Task: estimate the r2SCAN meta-GGA result for a substitutional Cu impurity at the Hg site (Cu_Hg) (next to 2 Se and 2 Te) in Hg2Cd3Se4Te (#1) (1 in 6).
Answer: unit cell dimension a 4.357 Å, b-axis lattice constant 6.189 Å, cell parameter along the c axis 11.58 Å, average of the 4 shortest interatomic distances from the doping site 2.489 Å and ΔV_atom/V_atom -2.467 %

Task: estimate the r2SCAN meta-GGA result for a (110) surface slab of AlPt2Co3 (about 8 Å thick ({110} on the underlying tetragonal axes), with Mn for the outermost Al).
Answer: electron spin polarization in an energy window around EF -28.39 % and largest on-site spin moment 3.773 μB

Task: estimate the HSE06 hybrid DFT result for a neutral P vacancy in KNa2Cu3P2 (R-3m) (32-atom cell).
Answer: computed largest energy gap near the Fermi level 1.272 eV and computed HOMO-LUMO energy gap ΔEHL 0.000 eV

Task: estimate the HSE06 hybrid DFT result for a neutral Sc-on-Bi antisite (3-fold site) in Ba3Sc2Bi4 (C2/m) (27-atom cell, from the pure elements) (remark: doubtful: it includes the strain energy of another functional's geometry).
Answer: formation energy E_f 3.8 eV

Task: estimate the DFT (PBEsol) result for the (110) surface of Ta5Ru3 (P4/mmm) (11.2 Å film).
Answer: workfunction 4.5 eV

Q: What does DFT (PBEsol) give for GaNb(110) surface (#141) (7.7 Å film)?
A: The density of states N(E) averaged over approximately EF ± 0.2 eV is 0.558 states/eV per atom.

Q: What does DD-RSH-CAM give for Se substituting for I (1-fold site) in TeI4 (P-1) (1 in 24) (remark: doubtful)?
A: The net spin magnetic moment per cell is 1 μB.

Task: estimate the DFT (PBEsol) result for zinc tungstate(001) surface (#14) (7.7 Å film).
Answer: electron affinity (EA) 5.0 eV

Task: estimate the r²SCAN-L result for Si substituting for Sb in A15 V3Sb (Pm-3n) (1 in 8).
Answer: density of states N(E) averaged over approximately EF ± 0.4 eV 0.911 states/eV per atom

Q: What does RPA@r²SCAN give for Hg3CdS4 (#221) (remark: doubtful: the cell and its end members may not have kept one structure)?
A: The ΔH_mix relative to CdS (Fm-3m) and HgS (Fm-3m) is 8.527 meV per atom.

Task: estimate the DFT (PBEsol) result for a substitutional Ge impurity at the B site (Ge_B) (site 1 of 4) in Al3B4N6As (#160) (6.25% Ge).
Answer: density of states N(E) averaged over approximately EF ± 0.4 eV 0.073 states/eV per atom

Task: estimate the PET-OMat-S (machine-learned potential) result for the neutral S vacancy (V_S) (site 6 of 6) in Zn3Cd4S6Se (#160) (42-atom cell, from the pure elements).
Answer: formation energy E_f 2.5 eV

Task: estimate the revPBE0 result for a substitutional Rh impurity at the Ag site (Rh_Ag) in silver gallium telluride (#122) (1 in 8).
Answer: computed HOMO-LUMO energy gap ΔEHL 0.000 eV

Task: estimate the MACE-MPA-0 (machine-learned potential) result for In3Ti3Sc (#176).
Answer: C44 25.85 GPa, Voigt-Reuss-Hill Poisson ratio ν_VRH 0.338, longitudinal wave velocity of the polycrystalline aggregate 4.395 km s⁻¹, speed of sound (shear waves, polycrystal) 2.175 km s⁻¹ and Debye characteristic temperature from elastic data 267.5 K

Task: estimate the HSE06 hybrid DFT result for a substitutional Pt impurity at the Mg site (Pt_Mg) in magnesium cyanamide (#166) (1 in 16).
Answer: unit cell dimension a 3.281 Å, cell parameter along the c axis 14.09 Å, average of the 6 shortest interatomic distances from the doping site 2.328 Å and ΔV_atom/V_atom 0.894 %

Q: What does HSE06 hybrid DFT give for CuNi(10-11) surface (#166) (6.4 Å film)?
A: The density of states N(E) averaged over approximately EF ± 0.2 eV is 0.259 states/eV per atom, the electron spin polarization in an energy window around EF is -3.67 % and the largest on-site spin moment is 0.993 μB.

Q: What does r²SCAN+D3(BJ) give for Ti2MgC (#166)?
A: The density of states N(E) averaged over approximately EF ± 0.2 eV is 0.521 states/eV per atom and the average vF is 2.913 10⁵ m/s.

Q: What does r2SCAN meta-GGA give for a substitutional Be impurity at the Mn site (Be_Mn) (5-fold site) in manganese(II) nitride (#139) (1 in 24) (remark: doubtful: it includes the strain energy of another functional's geometry)?
A: The substitution energy is 0.5 eV.

Task: estimate the r²SCAN+SOC result for the neutral S self-interstitial (S_i) in Ga2STe2 (#44) (35-atom cell, from the pure elements) (remark: doubtful: it includes the strain energy of another functional's geometry).
Answer: formation energy E_f 1.1 eV

When Cu4Ti (Pnma) is measured, the formation enthalpy is -27.65 kJ/mol (calorimetry).
Task: estimate the HSE06 hybrid DFT result for Cu4Ti (#62) (remark: doubtful: it includes the strain energy of another functional's geometry).
Answer: formation energy per atom 0.0 eV atom⁻¹

Q: What does TASK give for Sc2As(001) surface (#129) (7.4 Å film)?
A: The workfunction is 1.4 eV.

Q: What does HSE06 hybrid DFT give for a substitutional Bi impurity at the Se site (Bi_Se) (site 3 of 7) in Zn2Cd5Se7 (#160) (1 in 21)?
A: The computed largest energy gap near the Fermi level is 0.636 eV, the computed HOMO-LUMO energy gap ΔEHL is 0.636 eV, the net spin magnetic moment per cell is 1 μB and the largest on-site spin moment is 0.262 μB.

Q: What does PET-MAD-S 1.6 (machine-learned potential) give for Zr4PtSi (P4/mcc)?
A: The softest optical mode frequency at q = 0 (negative if unstable) is 93.12 1/cm.

Task: estimate the AM05 result for NbZr2HfN4 (#119).
Answer: density of states N(E) averaged over approximately EF ± 0.4 eV 0.386 states/eV per atom

Q: What does DFT-LDA give for Ti5Zr(10-10) surface (#189) (17.7 Å film)?
A: The computed bandgap energy is 0.0 eV.

Task: estimate the HSE06 hybrid DFT result for Cs2InBr5 (I4mm).
Answer: average volume per atom 44 Å^3/atom

Task: estimate the rev-vdW-DF2 result for a freestanding sheet of 2H-tungsten telluride (1 layer).
Answer: electron affinity (EA) 3.8 eV

Task: estimate the PET-OMat-S (machine-learned potential) result for Zn5Rh6B(010) surface (#71) (8.9 Å film).
Answer: specific surface energy 1.6 J m⁻²

Task: estimate the r²SCAN+rVV10 result for the neutral Cr vacancy (V_Cr) in CrAg2O2 (#164) (35-atom cell, from the pure elements) (remark: doubtful: it includes the strain energy of another functional's geometry).
Answer: formation energy E_f 6.0 eV

Task: estimate the rVV10 result for a substitutional In impurity at the Ti site (In_Ti) (3-fold site) in Mo2Ti2S7Te (#156) (1 in 8).
Answer: substitution energy 3.0 eV

Task: estimate the DFT (PBEsol) result for the neutral Ba vacancy (V_Ba) (13-fold site) in SnBa3O (#74) (30-atom cell).
Answer: computed HOMO-LUMO energy gap ΔEHL 0.000 eV

Task: estimate the DFT (PBEsol) result for a neutral S vacancy (next to 5 Ba and 1 Sn) in Ba3SnS4 (Pmm2) (32-atom cell).
Answer: computed largest energy gap near the Fermi level 0.851 eV and computed HOMO-LUMO energy gap ΔEHL 0.000 eV